First-principles data

With r²SCAN, we obtain for Ca9Ru2O9 (I4/mmm) a calculated VBM–CBM gap of 0.00 eV.

Calculations on LiInF4 (Pbcn) with r²SCAN yield an E_form of -2.88 eV per atom.

Calculations on a dilute S solute in AgAu2 (Immm) with r²SCAN yield an enthalpy of solution of S substituting for Au of 0.96 eV, an E_sol(S_Au) at the solubility limit of 1.24 eV, a S_Au defect relaxation volume ΔV_rel of 2.1 Å³ and a solute–vacancy binding energy of S substituting for Au of 0.37 eV.

Calculations on MgZn3TeS3 (Pmn21) with r2SCAN+rVV10 yield a shear modulus of elasticity of 26 GPa and a tensile modulus of 69 GPa.

Calculations on CsRbSmYS4 (Pmma) with r²SCAN yield an E_form of -2.13 eV per atom.

With r²SCAN, we obtain for Cs2B3C15 (P63/mmc) a shear modulus of elasticity of 54 GPa and a tensile modulus of 135 GPa.

Calculations on ordered Hf0.5Zr0.5C (P4/mmm) with r²SCAN yield an atomic volume of 12.8 Å³ per atom.

With HSE, we obtain for TmVO4 (I41/amd) (remark: 4f levels left out) a calculated direct band gap of 4.47 eV and a bandgap calculated with spin–orbit coupling (SOC) of 4.46 eV. When it is measured, the band gap is 3.7 eV (optical measurement).

Calculations on W3TcSi8 (Cmcm) with r²SCAN yield a bulk modulus of 231 GPa.

Calculations on Gd3IrTe2 (I4/mmm) with r2SCAN+rVV10 yield an E_form of -1.28 eV per atom.

With r²SCAN, we obtain for the (110) surface of TlCaN (P4/nmm) a WF of 3.42 eV.

Calculations on Cd2GeS4 (I-4) with HSE06+D3 yield a calculated VBM–CBM gap of 2.90 eV.